First-principles data

## Sr2IrH5 [I4mm, #107], +1.2% axial strain in the [001] direction
GW (G₀W₀@HSE06) results
computed smallest direct gap: 1.899 eV

## Sc2FeRu [P4/mmm, #123]
DFT (PBEsol) results
computed band gap: 0.00 eV

## Ti4MgCd [Cmmm]
WC results
remark: doubtful: it includes the strain energy of another functional's geometry
excess enthalpy over a mechanical mixture of I4/mmm Ti2Mg and I4/mmm Ti2Cd: -29.58 meV per atom

## Au2In2SnSb [P-4m2, #115]
TM results
electronic density of states near the Fermi level (within about 0.2 eV): 0.395 states/eV per atom

## B3 MgTe, -1% axial strain in the [001] direction
GW (G₀W₀@r2SCAN) results
computed band gap: 4.00 eV
experiment: unstrained MgTe (F-43m): band gap 3.67 eV (2 K)

## MgZn3O4 [Amm2, #38]
DFT (r2SCAN) results
volume per atom: 12.3 Å3/atom

## CdHg3TeSSe2 [Amm2, #38]
Stillinger-Weber (force field) results
Voigt–Reuss–Hill shear modulus: 20.21 GPa
polycrystalline Young's modulus (Hill): 53.71 GPa
isotropic Poisson ratio (VRH): 0.329
longitudinal wave speed cL in a polycrystal: 3.252 km s⁻¹
S-wave velocity of the polycrystalline material: 1.642 km s⁻¹
Debye characteristic temperature from elastic data: 179.3 K

## GaAlAs2 [P21/m]
DFT (PBEsol) results
enthalpy of formation: -0.18 eV atom⁻¹